Computed values

Task: estimate the r2SCAN+U result for CoSr3O3I2 in P-6m2, hexagonal.
Answer: volume 23.9 Å³/atom

Task: estimate the DD-r2SCANH with spin-orbit coupling result for YInO3 in Pnma.
Answer: calculated band gap 5.32 eV
Experiment gives YInO3 (P63cm) a band gap of 3.8 eV (powder, diffuse reflectance edge).

Task: estimate the HSE06 result for sodium palladium hydride (Na2PdH3) in Cmmm, orthorhombic.
Answer: calculated band gap 2.22 eV

Task: estimate the r2SCAN+U result for thallium nickel fluoride (Tl7Ni2F11) in Cmmm, orthorhombic.
Answer: net moment 0.00 μB/atom

Q: What does DD-r2SCANH with spin-orbit coupling give for zincite (zinc monoxide)?
A: The excess of the least direct gap over the band gap by DD-r2SCANH is 0.00 eV.

Task: estimate the r2SCAN result for LiOs2 intermetallic in P-3m1, trigonal.
Answer: shear modulus 61 GPa and Young's modulus 163 GPa

Task: estimate the r2SCAN result for CsTi3Bi5 intermetallic in P6/mmm, hexagonal.
Answer: shear modulus 15 GPa and Young's modulus 38 GPa

Q: What does r2SCAN give for lithium iron hydride (Li2FeH6) in Imm2, orthorhombic?
A: The energy of formation is -0.19 eV/atom.

Q: What does HSE06 give for potassium nickel oxide (K4NiO4) in I-4, tetragonal?
A: The energy of formation is -1.07 eV/atom.

Task: estimate the r2SCAN+rVV10 result for cesium silver thallium phosphide (CsAg3Tl2P2) in R-3m, rhombohedral.
Answer: density 7.49 g/cm³, energy above competing phases 117 meV/atom and cohesive energy 2.86 eV/atom

Q: What does HSE06 give for CaMg2N2 in P-3m1?
A: The calculated band gap is 3.30 eV.
In the lab, CaMg2N2 (P-3m1) shows a band gap of 3.25 eV (powder, optical reflectance).

Q: What does r2SCAN+rVV10 give for Sr2OI2 in Ibam, orthorhombic?
A: The density is 4.73 g/cm³, the energy above competing phases is -9 meV/atom and the cohesive energy is 4.35 eV/atom.